Calculated properties

CsRbCl2 (P4/mmm), -1% equibiaxial strain in (001) | DFT (PBE) | cell volume per atom: 34.0 Å^3/atom
WMoS2Se2 (P3m1) | PBE+D3(BJ) | cell volume per atom: 18.5 Å^3/atom
AuInSSe (P3m1) | PBE+D3(BJ) | cell volume per atom: 26.0 Å^3/atom
wurtzite ZnS (P63mc), -2.4% biaxial strain in the (0001) plane | DFT (PBEsol) | cell volume per atom: 18.6 Å^3/atom; vs observed: unstrained ZnS (P63mc): volume 19.81 Å³/atom (diffraction)